Within r2SCAN+D3(BJ)-ATM, monoclinic MoCaO4 [P2/c] is found to have a volume of 12.7 Å³ per atom. Measurements on MoCaO4 (I41/a) find a volume of 12.98 Å³/atom (diffraction).

Within MS2, stannite SnHgCu2Se4 [I-42m] (remark: doubtful: it includes the strain energy of another functional's geometry) is found to have a formation energy of -0.23 eV per atom.

Within GGA-PBEsol, triclinic BeMgCsCl5 [P1] is found to have an electron effective mass of 0.44 m_0.

Within PET-OMAD-S (machine-learned potential), TaNiSi4 [R-3m] (remark: without LO-TO splitting) is found to have an ω_max(Γ) of 399 cm⁻¹.